We ran r2SCAN+rVV10 on Al₂NaBr₈ [#12] and found that its distance between the nearest aluminum and bromine atoms is 2.30 Å and its distance between the nearest sodium and bromine atoms is 2.92 Å.
We ran r2SCAN meta-GGA on Rh₂Ge₃ [#12] and found that its average interband ε₂ between 800 and 2500 nm is 23.
We ran r2SCAN+rVV10 on Pb₂Cs₆O₅ [#2] and found that its average Bader charge of Cs is 0.78 e, its average Bader charge of Pb is 0.95 e and its average Bader charge of O is -1.32 e.
When Li4CrVO6 [C2] is calculated with r2SCAN+U, the Cr local moment is 2.36 Bohr magnetons and the V local moment is 0.10 Bohr magnetons.
When Os₂Y₅O₁₂ [#12] is calculated with HSE06 hybrid DFT, the computed direct band gap is 1.42 eV.
When CuCsO (Cmcm) is measured, the volume is 25.60 Å³/atom (diffraction). When CuCsO [#63] is calculated with r2SCAN+rVV10, the atomic volume is 25.2 Å3/atom.
When K2Zr(NH2)6 [R-3c] is calculated with r2SCAN meta-GGA, the potassium 3p occupation number per atom is 6.0, the centroid of the occupied K 3p PDOS (E_VBM = 0) is -13.11 eV, the zirconium 4d occupation number per atom is 2.0, the centroid of the occupied Zr 4d PDOS (E_VBM = 0) is -2.93 eV, the nitrogen 2p occupation number per atom is 4.4 and the centroid of the occupied N 2p PDOS (E_VBM = 0) is -3.06 eV.
We ran r2SCAN meta-GGA on PtNiMnTa [#47] and found that its unscreened plasma energy of the conduction electrons is 4.03 eV, its smallest principal value of unscreened ħω_p is 3.76 eV, its position of the lowest plasmon resonance is 15.20 eV, its fraction of incident sunlight absorbed by an opaque specimen is 42 %, its visible light transmittance of a 10 nm film is 14 % and its spectral width of the hyperbolic regime is 0.00 eV.